Calculated properties

1. K₂TaNbO₆ in R3m, rhombohedral, +3% biaxial strain in the (0001) plane: PET-OMAD-S (machine-learned potential) total energy per atom referenced to zero strain 19.98 meV per atom, ⟨σ∥⟩ (tension positive) 7.863 GPa
2. zinc-blende ZnS, +0.75% biaxial strain in the (110) plane: PBEsol total energy per atom referenced to zero strain 0.851 meV per atom, ⟨σ∥⟩ (tension positive) 1.092 GPa
3. Pt₄GeSi₃ in Pm, monoclinic, -2% uniaxial strain along [100]: LDA N(E) within ~0.2 eV of EF 0.234 states/eV per atom, total energy per atom referenced to zero strain 3.349 meV per atom, axial stress under uniaxial loading (tensile positive) -3.606 GPa
4. B20 CoGe, at 6 GPa: PBEsol minimum optical phonon frequency ω_min at the Γ point (imaginary modes negative) 150.3 1/cm
5. Mn2AlSb in P21: PBEsol N(E) within ~0.2 eV of EF 0.518 states/eV per atom, near-EF spin polarization -44.68 %, largest atomic spin magnetic moment 2.338 Bohr magnetons
6. Na₂HgO₂ in I4/mmm, tetragonal, +0.8% biaxial strain in the (001) plane: PET-OMat-S (machine-learned potential) mean atomic volume 16 Å³ per atom [lab value: unstrained Na2HgO2 (I4/mmm): volume = 15.49 Å³/atom (diffraction)]
7. cubic MoC in Fm-3m: PBE N(E) within ~0.2 eV of EF 0.657 states/eV per atom, mean carrier speed at the Fermi energy 5.663 10⁵ m/s
8. La3FeAl2O9 in P4/mmm, -2% biaxial strain in the (110) plane: PBEsol N(E) within ~0.4 eV of EF 0.187 states/eV per atom, near-EF spin polarization -64.78 %, total energy per atom referenced to zero strain 12.50 meV per atom, ⟨σ∥⟩ (tension positive) -9.127 GPa
9. B2 NiAl in Pm3̄m, cubic, on the lattice of IrAl: PBEsol mean distance to the closest neighbouring atom 2.590 Å, ⟨dNN⟩ (Ni site, 8-fold coordination) 2.590 Å
10. Ta3V in P2/m, +1.6% biaxial strain in the (001) plane: r²SCAN+SOC N(E) within ~0.2 eV of EF 1.417 states/eV per atom
11. Ca₅V₄NiO₁₅ in P3̄m1, trigonal: PBE+U net spin moment 0.0 Bohr magnetons per atom
12. CO2 in C2221: MACE-MPA-0 (machine-learned potential) mean atomic volume 8 Å³ per atom [lab value: CO2 (Pa-3): volume = 14.82 Å³/atom (150 K, diffraction)]